triclinic Cr$_2$Mo$_2$Te$_5$ (P$\bar{1}$, No. 2) by r2SCAN+rVV10 → energy of formation -0.34 eV per atom
Nb2V10Au3Hg (Pmmm), (110) surface by GGA-PBEsol → surface energy 2.46 J/m²
cubic RhIn$_2$ (Fm$\bar{3}$m, No. 225) by derived from r2SCAN and from the RPA on formation and cohesion (on r2SCAN's orbitals) → disagreement between the RPA's formation energy and the functional's 0.06 eV per atom
monoclinic MgAlPO (P2, No. 3) by r2SCAN+rVV10 → volume 15.1 Å³ per atom
Co2O3 (C2/m) by r2SCAN linear response → magnon bandwidth by linear response 104 meV, Curie-Weiss temperature by linear response -625 K, magnon speed by linear response 39.3 km/s, mean-field Néel temperature by linear response 668 K
rhombohedral AuIn$_2$GaO$_5$ (R3m, No. 160) by r²SCAN → net moment 0.00 μB per atom
monoclinic CoP$_2$ (P2$_1$/c, No. 14) by r²SCAN → net moment 0.00 μB per atom
tetragonal CuAl$_2$O$_4$ (P4$_2$/mcm, No. 132) by a test of r2SCAN+U+rVV10's magnetic order (no splitting calculated) (remark: not an altermagnet, but too close in energy to one to be ranked) → mean altermagnetic splitting in HSE06 0.000 eV
orthorhombic SiCN$_2$ (Pmn2$_1$, No. 31) by r²SCAN → net moment 0.00 μB per atom
cubic Mn$_2$P (Fm$\bar{3}$m, No. 225) by r²SCAN → volume 14.3 Å³ per atom [lab value: Mn2P (P-62m): volume = 12.26 Å³/atom (diffraction)]
CoZn2Si (P21) by r²SCAN → energy of formation -0.11 eV per atom
triclinic SnMo$_2$Se$_5$ (P$\bar{1}$, No. 2) by r2SCAN+rVV10 → calculated least direct gap 0.82 eV
orthorhombic Cr$_5$B$_4$ (Cmcm, No. 63) by r²SCAN → net moment 0.00 μB per atom
trigonal V$_2$FeIr (P$\bar{3}$c1, No. 165) by r²SCAN → volume 13.2 Å³ per atom
monoclinic Ga$_4$O$_5$ (Pc, No. 7) by r²SCAN → calculated least direct gap 2.37 eV
trigonal Cu$_2$ReCl$_6$ (P$\bar{3}$1c, No. 163) by r2SCAN+rVV10 → volume 21.7 Å³ per atom
tetragonal Ni$_5$SiB$_2$(102) (I4/mcm, No. 140), NSP calculation by r²SCAN → work function 5.07 eV
cubic VNiSb(331) (F$\bar{4}$3m, No. 216) by r2SCAN+rVV10 → surface energy 1.57 J/m²
tetragonal Mn$_3$NiCu$_2$ (P4$_2$/mmc, No. 131) by r²SCAN → calculated band gap 0.00 eV
cubic LaRhB (P2$_1$3, No. 198) by r²SCAN → net moment 0.00 μB per atom
Ni3Pd11Sb2 (Pmmn), (101) surface by r²SCAN → surface energy 1.54 J/m²
cubic MnCoIrSi(211) (F$\bar{4}$3m, No. 216) by r2SCAN+rVV10 → surface energy 2.72 J/m²
monoclinic Ba$_2$AgAu$_6$ (C2, No. 5) by r²SCAN → density 11.76 g/cm³, states at Fermi level 0.29 per eV per atom
orthorhombic AgFe$_2$CrOF$_8$ (Pnma, No. 62) by r2SCAN+U → bulk modulus 62 GPa